Simulation summary

- wurtzite Si0.5Ge0.5 [No. 186]: LDA frequency of the lowest Γ-point optical mode (negative values denote imaginary frequencies) 71.81 cm-1
- monoclinic HfGe3Si2N8 [No. 6]: HSE06@PBE computed lowest direct band-gap energy E_dir 3.612 eV
- SrCa2F6 [P-3m1]: r²SCAN harmonic mean of the directional hole effective masses 2.516 m_0
- monoclinic VTiO4 [No. 8], +3% axial strain in the [010] direction: LDA total magnetic moment per atom 0.17 μB/atom
- cubic PbK2IF6 [No. 225]: PET-MAD-S 1.6 (machine-learned potential) frequency of the lowest Γ-point optical mode (negative values denote imaginary frequencies) -106.8 cm-1
- Mg5Se2Te3 [Cm]: r²SCAN calculated density 3.609 g cm⁻³, average nearest-neighbor distance 2.664 Å, unit-cell edge length a 14.63 Å, unit-cell edge length b 4.426 Å, cell length c 10.84 Å, conventional unit cell angle β 119.8 degrees
- TiSO5 [Pnma], -1.6% biaxial strain in the (001) plane: PBEsol unit-cell edge length a 10.93 Å, unit-cell edge length b 5.171 Å, cell length c 6.689 Å, calculated density 2.809 g cm⁻³, average nearest-neighbor distance 1.557 Å, d_min(S–first shell) 1.461 Å [lab value: TiSO5 (Pnma): a = 10.953, b = 5.152, c = 6.426 Å (298 K, diffraction, on the paper's own axes); unstrained TiSO5 (orthorhombic, Pmn21): density = 2.96 g/cm³]
- monoclinic AlGa5N6 [No. 8], ε_biax = +1.6% in the (001) plane: GFN1-xTB (tight binding) strain energy per atom 3.462 meV atom⁻¹, average in-plane normal stress (+ tensile, − compressive) 2.643 GPa
- SiTiN2 [R-3m], at 15 GPa: r²SCAN electronic DOS in a window of about ±0.2 eV centered on the Fermi energy 0.140 states/eV per atom
- tetragonal ZrTi2PbO6 [No. 121]: r²SCAN total magnetic moment per atom 0.20 μB/atom
- Ga3AlAs4 [I-42m], +0.5% biaxial strain in the (100) plane: PBEsol frequency of the lowest Γ-point optical mode (negative values denote imaginary frequencies) 75.35 cm-1
- monoclinic ordered InTe0.5Se0.25S0.25 [No. 8]: PBEsol unit-cell edge length a 11.49 Å, unit-cell edge length b 6.822 Å, cell length c 8.101 Å, calculated density 6.080 g cm⁻³, average nearest-neighbor distance 2.775 Å, conventional unit cell angle β 134.7 degrees
- rhombohedral Mn3ZnO7 [No. 148], ε_biax = +2% in the (0001) plane: PBE total magnetic moment per atom 0.82 μB/atom
- V3Hf2Ta3C8 [Pm], +3% biaxial strain in the (100) plane: PET-OMAD-S (machine-learned potential) strain energy per atom 33.30 meV atom⁻¹, average in-plane normal stress (+ tensile, − compressive) 16.23 GPa
- tetragonal NbBiSr2O6 [No. 87], at p = 2.5 GPa: mBJ effective mass of electrons 0.67 m_0
- GePH6F, ultrathin sheet: r²SCAN (remark: doubtful) harmonic mean of the directional hole effective masses 3.344 m_0
- HfZrNi2Si4 [Pm], -0.75% biaxial strain in the (001) plane: PBEsol maximum distance from Si to its first-shell neighbors 2.917 Å, perpendicular strain ε⊥ along the (001) normal 0.861 %
- L12 FePd3: PET-OMat-S (machine-learned potential) volume per atom 14.7 A^3/atom
- monoclinic TaTi3Hf2N6 [No. 8]: PBEsol formation energy from the elements -1.76 eV/atom
- tetragonal ordered Sc0.5In0.5N [No. 123]: r²SCAN computed band gap 0.98 eV
- tetragonal PtCo6Mn [No. 123], ε_biax = -0.75% in the (100) plane: PBEsol volume per atom 10.9 A^3/atom
- monoclinic ordered In0.2Ga0.4Al0.4N [No. 8]: PET-MAD-S 1.6+D3(BJ) (machine-learned potential) frequency of the lowest Γ-point optical mode (negative values denote imaginary frequencies) 118.5 cm-1
- AsPS3 [C2/m]: PET-OMAD-S+D3(BJ) (machine-learned potential) bulk modulus K 33 GPa
- orthorhombic ordered InP0.25As0.75 [No. 35], ε_biax = +1.2% in the (100) plane: PBE computed band gap 0.00 eV